Computed values

NiAs-type magnesium sulphide; PBEsol; static dielectric constant: 13.6; vs observed: MgS (rock salt, Fm-3m): static permittivity 11
BiAlS3 [R3c], at 1.5 GPa; PBEsol; static dielectric constant: 30.0
ordered ScIn0.5Ga0.5O3 [P-3m1], +2% biaxial strain in the (0001) plane; PBEsol; static dielectric constant: 41.0
HfTi2GeO8 [Pmm2]; PBEsol; static dielectric constant: 39.2
butter of antimony [R-3]; PBE+D3(BJ); static dielectric constant: 8.4; vs observed: SbCl3 (Pnma): static permittivity 5.34 (290 to 295 K, at 100 MHz)
B2Te5 [I4/m]; PBE (remark: doubtful); static dielectric constant: 21.9
w-BN [P63mc], +0.75% biaxial strain in the (0001) plane; PBEsol; static dielectric constant: 6.8; vs observed: unstrained BN (phase not stated): static permittivity 7.1
TiPtGe [F-43m], on the lattice of HfPtGe; PBE; static dielectric constant: 28.8
ordered Sc0.25Ga0.25Al0.5N [P4mm], -1% uniaxial strain along [100]; PBE (remark: doubtful); static dielectric constant: 47.1
t-hafnium dioxide, -1% biaxial strain in the (001) plane; PBEsol; static dielectric constant: 45.1; vs observed: unstrained HfO2 (phase not stated): static permittivity 25 (bulk value)
ZrPtGe [F-43m], at 2 GPa; PBEsol; static dielectric constant: 20.4
A-type lanthanum(III) oxide; PBEsol; static dielectric constant: 26.2; vs observed: static permittivity 30 (approximate)
HfSn3O8 [Pmmm], +4.5% biaxial strain in the (010) plane; PBEsol (remark: doubtful); static dielectric constant: 21.8
cadmium(II) sulfide [P63mc]; PBE (remark: doubtful); static dielectric constant: 10.2; vs observed: CdS (hexagonal, P63mc): static permittivity 10 (at 1 MHz)
ordered Ga0.5Al0.5N [P3m1], +1% biaxial strain in the (11-20) plane; PBEsol; static dielectric constant: 9.6
B1 lithium bromide; PBEsol; static dielectric constant: 12.5; vs observed: static permittivity 13.2 (NaCl type, infrared reflectivity oscillator fit)
tetragonal zircon bismuth orthovanadate [I41/amd], at 9 GPa; PBEsol; static dielectric constant: 22.6; vs observed: BiVO4 (C2/c) at ambient pressure: static permittivity 68 (ceramic, microwave frequency)
wurtzite AlSb [P63mc], +3% shear strain between [1-100] and [0001]; PBEsol (remark: doubtful); static dielectric constant: 13.1; vs observed: unstrained AlSb (F-43m): static permittivity 12.04
zinc-blende gallium(III) nitride; PBEsol; static dielectric constant: 10.6; vs observed: static permittivity 9.4 (zincblende, 300 K)
ordered BaZr0.5Ti0.5O3 [Fm-3m]; PBE (remark: doubtful); static dielectric constant: 268.4
2H-aluminium nitride; LDA; static dielectric constant: 8.5; vs observed: static permittivity 8.5 (wurtzite, approximate)
ordered Ga0.5Al0.5P [P3m1]; r²SCAN; static dielectric constant: 10.4
CaMg2As2 [P-3m1]; PBEsol; static dielectric constant: 15.7
anatase (titania); PBEsol; static dielectric constant: 48.6; vs observed: static permittivity 30 (anatase)